First-principles data

Q: What does SCAN give for InGaAs2 (Pmn2_1, No. 31) (remark: doubtful: the gap is so narrow that the bands may be crossed or inverted)?
A: The calculated electronic band gap is 0.11 eV.
In experiments on Ga0.5In0.5As (alloy), the band gap is 0.8 eV (polycrystal, 100 K, direct, n = 5e16 to 2.5e18 cm-3, photoconductivity).

Q: What does LDA give for HfCrFe2 (P4/mmm, No. 123) (-3.6% [001] uniaxial strain)?
A: The density of states N(E) averaged over approximately EF ± 0.2 eV is 1.227 states/eV per atom and the Fermi velocity averaged over the Fermi surface is 1.873 10⁵ m/s.

Task: estimate the RPBE result for Al6N5P (P3m1, No. 156).
Answer: density of states N(E) averaged over approximately EF ± 0.4 eV 0.069 states/eV per atom

Q: What does HSEsol give for In2Al3As5 (R3m, No. 160)?
A: The calculated smallest direct gap is 1.492 eV.

Q: What does LDA give for CsKCl2 (Cmcm, No. 63) (at the lattice parameters of CsAgCl2)?
A: The calculated smallest direct gap is 4.474 eV.

Q: What does PBEsol give for Cd2Hg2SeSTe2 (Pmm2, No. 25) (biaxially strained by -2.25% in the (010) plane)?
A: The a is 4.317 Å, the b lattice parameter is 9.061 Å, the unit-cell edge length c is 6.067 Å, the calculated density is 6.942 g cm⁻³, the avg. NN distance rNN is 2.623 Å and the shortest Se–neighbor distance in the first coordination shell is 2.622 Å.

Q: What does PBE+U give for LaCoF6 (P4_2/mcm, No. 132)?
A: The calculated band gap on the k-point mesh, which may exceed the true gap (0 if below 0.1 eV) is 2.00 eV.

Q: What does r2SCAN give for diamond cubic Sn (biaxially strained by +0.75% in the (001) plane)?
A: The V/N is 35.7 Å³ per atom.
When unstrained Sn (Fd-3m) is measured, the volume is 34.19 Å³/atom (diffraction).

Q: What does PBE give for Li4Au2GaPb (R3m, No. 160) (biaxially strained by -2% in the (10-10) plane)?
A: The a is 4.600 Å, the unit-cell edge length c is 22.39 Å, the calculated density is 8.672 g cm⁻³, the avg. NN distance rNN is 2.664 Å, the shortest Ga–neighbor distance in the first coordination shell is 2.598 Å and the longest Ga–neighbour distance in the first coordination sphere is 2.794 Å.

Q: What does SevenNet-0 (machine-learned potential) give for YScTa2O8 (P2, No. 3)?
A: The V/N is 12.6 Å³ per atom.

Task: estimate the HSE06 result for Mo2SSe3 (P-3m1, No. 164) (P-3m1 ordered phase, 20% dissimilar pairs).
Answer: calculated electronic band gap 0.92 eV

Task: estimate the rVV10 result for ScAlN2 (P4/mmm, No. 123).
Answer: minimum optical phonon frequency ω_min at the Γ point (imaginary modes negative) 104.8 cm-1